With r²SCAN+rVV10, we obtain for ordered GaTe0.5S0.5 (space group R3m) a volume of 26.0 Å^3/atom.
In the lab, Ta2C (P-3m1) shows a volume of 13.77 Å³/atom (293 K, diffraction). With PET-OMAD-S (machine-learned potential), we obtain for Ta2C (space group P-31m) a volume of 13.6 Å^3/atom.